Pb2RbF5 (I4/mcm) / HSE06 / theoretical least direct gap 5.25 eV / theoretical band gap with spin-orbit coupling 4.97 eV
IrNiCa2O6 (P2_1/c) / r²SCAN / bulk modulus 157 GPa
half-Heusler PtTiGe / HSE06 / energy of formation -1.0 eV/atom
dimagnesium silicide (Mg2Si) (Fm-3m) / the RPA on formation and cohesion (on r2SCAN's orbitals) / cohesive energy by the RPA 2.62 eV per atom / formation energy by the RPA -0.22 eV per atom; vs experiment: formation enthalpy -67 kJ/mol
FeRh2Cd (Fm-3m) / r²SCAN / bulk modulus 186 GPa
NbVCr (Imma) / r²SCAN / density 7.51 g/cm³ / energy above competing phases 23 meV/atom / cohesive energy 4.87 eV/atom / states at Fermi level 0.45 per eV per atom
Mn3Se2S4(0001) (P3m1) / r²SCAN / surface energy 0.0 J/m2
VAgRb2S4 (Fddd) / r2SCAN+rVV10 / shear modulus 10 GPa / Young's modulus 25 GPa
NiVO4 (C2/c) / r2SCAN+U / shear modulus 54 GPa / Young's modulus 136 GPa
RhTm3O6 (R-3) / HSE06 (remark: 4f levels left out) / theoretical band gap 3.9 eV
cubic antiperovskite Ca3PN / AFQMC on the volume (with the RPA's size correction) / bulk modulus by AFQMC 63.7 GPa / volume by AFQMC 20.95 Å³ per atom / correction by AFQMC to the volume 1.8 %; vs experiment: volume 21.16 Å³/atom (diffraction)
orthorhombic barium silicide (Pnma) / r²SCAN / volume 29 Å³/atom; vs experiment: volume 29.03 Å³/atom (diffraction)
beta-ZnNi (Pm-3m) / r²SCAN / shear modulus 56 GPa / Young's modulus 151 GPa
A15 HgTi3 (Pm-3n) / r²SCAN / density 8.25 g/cm³ / energy above competing phases -55 meV/atom / states at Fermi level 0.83 per eV per atom
In2Cd3S6 (R3) / r2SCAN+rVV10 / density 4.46 g/cm³ / energy above competing phases 60 meV/atom / cohesive energy 3.27 eV/atom
TlInS2 (R-3m) / HSE06 / theoretical least direct gap 1.87 eV; vs experiment: TlInS2 (monoclinic layered, C2/c): smallest direct gap 2.28 eV (300 K, optical measurements)